First-principles data

Formula & Symmetry & System & Theory & Remark & top zone-centre optical mode [cm-1] & observed \\
\hline
Rh$_{3}$CaSiGe & P-6m2, hexagonal & - & PET-OMAD-S (machine-learned potential) & without LO-TO splitting & 395 & - \\
In$_{3}$Nb$_{2}$HfTi$_{6}$ & Cmmm, orthorhombic & - & PBEsol & without LO-TO splitting & 245 & - \\
In$_{4}$PAs$_{2}$Sb & R3m, rhombohedral & - & MACE-MPA-0 (machine-learned potential) & without LO-TO splitting & 296 & - \\
Pd$_{2}$ZrSr & P4/mmm, tetragonal & (001) in-plane biaxial strain of -0.5% & r2SCAN & doubtful: the k-mesh, or the interpolation on it, may be too coarse; without LO-TO splitting & 178 & - \\
LiHfPtGa & F-43m & - & PET-OMAD-S (machine-learned potential) & without LO-TO splitting & 386 & - \\
Sc4Au3In & R-3m & at 1.5 GPa & HSE06 & without LO-TO splitting & 228 & - \\
Te4Sb3AsBr4 & Cm & on the lattice of Te4Sb3AsI4 & LDA & without LO-TO splitting & 193 & - \\
Ge3Si7 & R3m & +0.75% biaxial strain in the (0001) plane & HSE06 & without LO-TO splitting & 506 & Ge3Si7 (alloy, Fd-3m): highest zone-centre phonon 499 cm⁻¹ (film, Raman) \\
ordered TaIn$_{0.5}$Al$_{0.5}$ & I-4m2, tetragonal & - & PBEsol & without LO-TO splitting & 273 & - \\
ordered Ba$_{0.5}$Sr$_{0.5}$Mg$_{2}$ & Imm2, orthorhombic & - & PBEsol & without LO-TO splitting & 213 & - \\
zinc orthosilicate-II & - & - & MACE-MPA-0 (machine-learned potential) & without LO-TO splitting & 852 & - \\
Ga$_{2}$Al$_{2}$SbAs$_{3}$ & Pmm2, orthorhombic & (001) in-plane biaxial strain of +0.75% & HSE06 & without LO-TO splitting & 375 & - \\